Calculated properties

Within PBE+D3(BJ), InGaAsBi (Pmm2, No. 25) (remark: doubtful) is found to have a density of states N(E) averaged over approximately EF ± 0.2 eV of 0.070 states/eV per atom.

ordered Ga0.25Al0.75As (Pm, No. 6) was studied in GFN1-xTB (tight binding), where its V/N equals 22.2 Å^3/atom.

Mg2Zn3Se5 (R3m) (on the lattice of Mg2Zn3S5) was studied in PBEsol, where its average nearest-neighbor distance ⟨dNN⟩ equals 2.357 Å and its mean bond length between the Se site and its 4 nearest neighbours equals 2.371 Å.

SnZrBa2O6 (P4/mmm, No. 123) ((110)-plane biaxial strain: +1.2%) was studied in LAK, where its energy relative to the unstrained structure equals 3.726 meV atom⁻¹ and its average of the two in-plane principal stresses (tension taken as positive) equals 3.653 GPa.

A 2D sheet of ordered W0.5Mo0.5Se2 (ε_biax = -1% in plane) was studied in HSE06, where its theoretical smallest direct gap equals 2.048 eV.

Within r²SCAN, rocksalt NiO (remark: not the ground state) is found to have a V/N of 9.2 Å^3/atom. In the lab, NiO (Fm-3m) shows a volume of 9.08 Å³/atom (diffraction).

Within LDA, Fe4P (Pm-3m, No. 221) (remark: doubtful: it includes the strain energy of another functional's geometry) is found to have a formation energy per atom of 0.51 eV atom⁻¹.

Within PBEsol, FeMgF4 (Cmmm, No. 65) (uniaxial [001] strain of -2.25%) is found to have a V/N of 11.5 Å^3/atom.

Within PBE, Ir3Mn3La2Ge4 (P2/m, No. 10) is found to have a density of states N(E) averaged over approximately EF ± 0.4 eV of 0.625 states/eV per atom, a near-EF spin polarization of -43.11 % and a largest atomic spin magnetic moment of 2.537 μ_B.

In5P4As (R3m) was studied in PBEsol, where its V/N equals 25.9 Å^3/atom.

Zr2LaKO6 (Pmm2, No. 25) (same cell size and shape as KLaTi2O6) was studied in HSE06, where its theoretical Eg equals 5.08 eV.

Al6N5P (Cm, No. 8) was studied in PET-OMat-S (machine-learned potential), where its formation energy per atom equals -1.14 eV atom⁻¹.

CSiO4 (F-43m) was studied in r²SCAN, where its V/N equals 13.3 Å^3/atom.

Within PBE+D3(BJ), VTiS4 (P-3m1, No. 164) (same cell size and shape as TiSnS4) (remark: doubtful) is found to have a density of states N(E) averaged over approximately EF ± 0.2 eV of 0.399 states/eV per atom and a near-EF spin polarization of 80.11 %.

ordered W0.75Mo0.25Te2 (P-6m2, No. 187) (uniaxial [11-20] strain of +1.2%) was studied in rev-vdW-DF2 (remark: doubtful), where its directionally averaged hole effective mass (harmonic mean) equals 1.365 m_e.

Within LDA, Hg2Zn2S3Se (P3m1) (+2.4% biaxial strain in the (11-20) plane) is found to have an energy relative to the unstrained structure of 7.515 meV atom⁻¹ and an average of the two in-plane principal stresses (tension taken as positive) of 2.332 GPa.